Computed values

| Formula | Space group | Case | Method | Average volume per atom [Å3/atom] | measured |
|---|---|---|---|---|---|
| MgZn3O2S2 | C2, #5 | - | HISS | 15.4 | - |
| Ta2Mo3C2N3 | P3m1, #156 | - | GGA-PBEsol | 10.3 | - |
| ScAgSe2 | R3m | - | optB88-vdW | 24.2 | - |
| TiNb2B6 | R-3m, #166 | - | PET-OMAD-S (machine-learned potential) | 8.9 | - |
| WNi2 | P6/mmm | - | BEEF-vdW | 12.5 | - |
| AgCuZnSiSe4 | I-4, #82 | under biaxial strain of -0.5% in the (100) plane | r²SCAN | 22.5 | - |
| Ir2Pt | Immm | - | AM05 | 14.3 | - |
| AlNbO4 | I4_1md, #109 | - | PET-MAD-S 1.6 (machine-learned potential) | 10.3 | - |
| Zr2Sn | I4/mmm | - | mBEEF | 22.1 | - |
| ZnSnBi2 | I-42d, #122 | uniaxial strain ε = -1.5% along [001] | HSE | 34.7 | - |
| HfPtPdCu | I-4m2, #119 | under biaxial strain of +0.8% in the (001) plane | AM05 | 15.1 | - |
| Ta3Te | Pm-3n | - | GGA-PBEsol | 18.0 | - |
| VPd2Pt | P4/mmm, #123 | under biaxial strain of -0.8% in the (100) plane | HSE | 14.6 | - |
| Cd2Sc3InO8 | R-3m, #166 | under biaxial strain of -1.2% in the (0001) plane | r2SCAN+D3(BJ) | 12.9 | - |
| YAuSi | P63mc | - | BEEF-vdW | 20.8 | volume 20.03 Å³/atom (diffraction) |
| NbMo2Pt | P4_2/mmc, #131 | - | GGA-PBEsol | 15.7 | - |
| Mg2Cd2Se3S | P1, #1 | - | r²SCAN | 25.9 | - |
| Fr2RbBiF6 | Fm-3m, #225 | - | r²SCAN | 24.0 | - |
| CaNbSbO6 | Cm, #8 | - | MACE-MPA-0 (machine-learned potential) | 14.5 | - |
| Nb2WVC4 | Cm, #8 | - | r²SCAN | 10.7 | - |
| Sr2CaPbTe4 | P2/m | - | GGA-PBEsol | 34.3 | - |
| CdZnSeTe | R3m, #160 | under biaxial strain of +0.8% in the (10-10) plane | SCAN+rVV10 | 28.3 | - |
| K2SrCdCl6 | Fm-3m, #225 | - | optB88-vdW | 31.7 | - |
| PtNiTe4 | C2/m, #12 | - | optB88-vdW | 25.8 | - |